[HSE06] K₂Pt₃SnSe₆ (P3̄m1): calculated E_g (direct) = 1.99 eV
[r2SCAN] PbSb2O6-type CaSb₂O₆ (P3̄1m): calculated E_g (direct) = 3.96 eV
[r2SCANh] Ag₂ZnSiO₄ (Pc): calculated E_g (direct) = 2.01 eV, calculated band gap including spin-orbit coupling = 1.86 eV, mass per unit volume = 5.99 g/cm³, signed distance to the hull of all other phases (positive above) = 5 meV per atom
[HSE06] Mg2GeS4 (Pnma): calculated E_g (direct) = 3.59 eV
[HSEsol] double perovskite Sr₂AlTaO₆ (Fm3̄m): calculated E_g (direct) = 5.25 eV, calculated band gap including spin-orbit coupling = 5.15 eV, mass per unit volume = 6.91 g/cm³, signed distance to the hull of all other phases (positive above) = -67 meV per atom
[HSE06] In6WO12 (R-3): calculated E_g (direct) = 3.76 eV
[r2SCAN] CuZnGaTe₃ (Cm): calculated E_g (direct) = 0.57 eV
[HSE06] Ti₂SnO₆ (P3̄1m): calculated E_g (direct) = 3.96 eV, calculated band gap including spin-orbit coupling = 3.47 eV
[HSE06] CaSn₄Te₅ (R3̄m): calculated E_g (direct) = 0.57 eV, calculated band gap including spin-orbit coupling = 0.34 eV
[HSE06] Ag₃AuS₂ (R3̄m): calculated E_g (direct) = 2.70 eV
[HSE06] Ca3Nb2O8 (C2/m): calculated E_g (direct) = 5.81 eV
[HSE06] CdIn₄Sb₄S (R3m): calculated E_g (direct) = 0.29 eV
[HSE06] AlSb: calculated E_g (direct) = 2.31 eV; vs experiment: smallest direct gap = 2.3 eV (zincblende, 0 K, at zone centre)
[HSE06] AlGeO₃ (P3̄1m): calculated E_g (direct) = 4.99 eV, calculated band gap including spin-orbit coupling = 4.99 eV
[HSE06] MnAs₂O₆ (P3̄1m): calculated E_g (direct) = 3.76 eV
[r2SCAN] alpha-B (R3̄m): calculated E_g (direct) = 2.04 eV; vs experiment: B (amorphous): smallest direct gap = 2.08 eV (298 K, onset of direct absorption, tentative assignment, 0.37 um film, optical absorption)
[HSE06] MgPtO3 (R-3): calculated E_g (direct) = 3.95 eV
[HSE06] Bi₂MoO₆ (Cmce): calculated E_g (direct) = 1.19 eV
[HSE06] monoclinic MgWO₄: calculated E_g (direct) = 4.94 eV; vs experiment: band gap = 4.06 eV (wolframite, direct, optical absorption)
[r2SCAN] defect chalcopyrite HgGa₂Se₄: calculated E_g (direct) = 1.40 eV; vs experiment: smallest direct gap = 1.95 eV (thiogallate, 300 K, optical)
[HSE06+D3] ZrOTe (P4/nmm): calculated E_g (direct) = 1.32 eV, calculated band gap including spin-orbit coupling = 0.89 eV, mass per unit volume = 7.05 g/cm³, signed distance to the hull of all other phases (positive above) = 4 meV per atom
[r2SCANh] MgSn₂O₅ (Cmcm): calculated E_g (direct) = 3.70 eV, calculated band gap including spin-orbit coupling = 3.54 eV, mass per unit volume = 5.52 g/cm³, signed distance to the hull of all other phases (positive above) = 59 meV per atom
[r2SCAN+rVV10] CsCuZrS₃ (Cmcm): calculated E_g (direct) = 0.85 eV; vs experiment: band gap = 1.42 eV (diffuse reflectance)
[HSE06+D3] Ca2(CN2)F2 (P-3m1): calculated E_g (direct) = 5.43 eV, mass per unit volume = 2.69 g/cm³, signed distance to the hull of all other phases (positive above) = 12 meV per atom
[r2SCAN] elpasolite Rb₂KInF₆: calculated E_g (direct) = 6.44 eV
[HSE06] AgSCN (R3m): calculated E_g (direct) = 3.74 eV, calculated band gap including spin-orbit coupling = 3.34 eV, mass per unit volume = 2.91 g/cm³, signed distance to the hull of all other phases (positive above) = 278 meV per atom; vs experiment: AgSCN (C2/c): band gap = 3.4 eV (powder, nanostructure, diffuse reflectance); AgSCN (C2/c): density = 3.746 g/cm³
[HSE06] Ge₃TeSe₂ (P3m1): calculated E_g (direct) = 0.82 eV, calculated band gap including spin-orbit coupling = 0.57 eV
[HSE06] AgCuZnGeTe₄ (I4̄): calculated E_g (direct) = 0.95 eV, calculated band gap including spin-orbit coupling = 0.72 eV
[HSE06] γ-Zn₃(PO₄)₂ (P2₁/c): calculated E_g (direct) = 5.80 eV
[HSE06] TbScO3 (Pnma) (remark: 4f levels left out): calculated E_g (direct) = 6.37 eV; vs experiment: TbScO3 (Pnma): band gap = 5.61 eV (film, ellipsometry)
[HSE06] SnO₂ (Fdd2): calculated E_g (direct) = 3.52 eV; vs experiment: SnO2 (P42/mnm): band gap = 3.5 eV (n-type electrode)
[HSE06] AgZnGaS₃ (Cm): calculated E_g (direct) = 1.93 eV, calculated band gap including spin-orbit coupling = 1.88 eV, mass per unit volume = 4.43 g/cm³, signed distance to the hull of all other phases (positive above) = 22 meV per atom